Q: What does r2SCAN meta-GGA give for a freestanding sheet of SbInSeTe2 (keeping the SbBiSeTe2 lattice) (remark: doubtful)?
A: The electron affinity χ is 4.40 eV.

Q: What does LAK give for TaGe [F-43m]?
A: The density of states within about 0.2 eV of the Fermi energy is 0.687 states/eV per atom and the average electron speed at the Fermi level is 4.242 10⁵ m/s.

Q: What does DFT (PBEsol) give for Fe2PtNi9 [Cmmm]?
A: The density of states within about 0.4 eV of the Fermi energy is 1.097 states/eV per atom, the spin polarization near E_F is -49.95 % and the max. atomic spin moment m_s is 2.816 μB.

Q: What does optB88-vdW give for Si3Ge7 [Cm]?
A: The hole eff. mass (directional harmonic avg.) is 0.061 mₑ.

Q: What does PET-MAD-S 1.6 (machine-learned potential) give for ZrTi3O8 [C2/m]?
A: The cell volume per atom is 11.0 Å^3/atom.

Task: estimate the PBE+D3 result for In2GaAl2N5 [R3m] (remark: doubtful: it includes the strain energy of another functional's geometry).
Answer: formation enthalpy -0.58 eV atom⁻¹

In experiments on MgZn2O3 (alloy, P63mc), the band gap is 3.99 eV (film, optical transmission).
Task: estimate the HSE06@PBE result for MgZn2O3 [P3m1] (-4.5% biaxial strain in the (10-10) plane).
Answer: theoretical minimum direct energy gap 2.843 eV

Task: estimate the r2SCAN meta-GGA result for NbTa5IrPt [Pmm2] (-1% biaxial strain in the (100) plane).
Answer: lattice constant a 5.194 angstrom, lattice parameter b 5.114 angstrom, unit cell dimension c 5.085 angstrom, volumetric mass density 17.02 g cm⁻³, mean nearest-neighbour distance 2.627 angstrom and min. Ta–1NN distance 2.533 angstrom

Q: What does r2SCAN meta-GGA give for AgCuIn [Cm] (+2% biaxial strain parallel to (001))?
A: The cell volume per atom is 16.9 Å^3/atom.

Task: estimate the DFT-LDA result for RbYSn2O6 [I-42m].
Answer: hole eff. mass (directional harmonic avg.) 1.086 mₑ

Task: estimate the r2SCAN+rVV10 result for K2AgVS4 [Fddd].
Answer: theoretical E_g 1.54 eV

Task: estimate the PET-OMat-S (machine-learned potential) result for Nb2CN [P-3m1] (+2% biaxial strain parallel to (0001)).
Answer: softest optical mode frequency at q = 0 (negative if unstable) 155.5 cm-1

Task: estimate the DFT (PBEsol) result for KAsO2 [R-3m].
Answer: Voigt–Reuss–Hill shear modulus 50.31 GPa, aggregate Young's modulus Y (VRH) 128.4 GPa, C11 172.1 GPa, C12 62.70 GPa and C13 56.67 GPa

Task: estimate the DFT (PBE) result for VTi2NbSi8 [Amm2].
Answer: formation enthalpy -0.43 eV atom⁻¹

Task: estimate the PBE+D3(BJ) result for ZrTiSe4 [P2/m] (+2.4% biaxial strain parallel to (100)).
Answer: density of states within about 0.2 eV of the Fermi energy 0.182 states/eV per atom, E_strain 9.492 meV/atom and mean in-plane stress σ_∥ (positive = tensile) 2.843 GPa

Measurements on Ta2O5 (phase not stated) find a density of 8.311 g/cm³.
Q: What does DFT (PBEsol) give for Ta2O5 [Pbam]?
A: The lattice constant a is 5.703 angstrom, the lattice parameter b is 11.96 angstrom, the unit cell dimension c is 3.572 angstrom, the volumetric mass density is 6.024 g cm⁻³ and the mean nearest-neighbour distance is 1.864 angstrom.

Task: estimate the DFT-LDA result for ScInAlN3 [C2/m] (remark: doubtful).
Answer: hole eff. mass (directional harmonic avg.) 0.491 mₑ

In the lab, SiC (P63mc) shows a band gap of 3.3 eV (2H, indirect).
Q: What does HSE06@PBE give for wurtzite SiC?
A: The theoretical E_g is 3.22 eV.

Q: What does rVV10 give for ZrSn3Se8 [P-3m1]?
A: The theoretical E_g is 0.25 eV.

Task: estimate the SevenNet-0 (machine-learned potential) result for MgCaO2 [R-3m].
Answer: cell volume per atom 11.9 Å^3/atom

Task: estimate the SevenNet-l3i5 (machine-learned potential) result for CoNiTe2 [P-3m1] (under uniaxial strain of -2% in the [0001] direction) (remark: without LO-TO splitting).
Answer: maximum zone-center phonon frequency (no LO-TO splitting) 228 cm-1

Experiment gives Si (Fd-3m) a transverse speed of sound of 5.84 km/s (approximate, anisotropic) and a Debye temperature of 645 K (diamond, 300 K).
Task: estimate the Tersoff (force field) result for c-Si.
Answer: aggregate shear-wave velocity V_S 4.712 km/s and elastic-constant Debye temperature T_D 575.1 K

Task: estimate the DFT-LDA result for SiGe5 [I-4m2].
Answer: cell volume per atom 21.4 Å^3/atom

Q: What does DFT-LDA give for Fe2CoNi [Pmmm] (remark: doubtful: it includes the strain energy of another functional's geometry)?
A: The formation enthalpy is 0.03 eV atom⁻¹.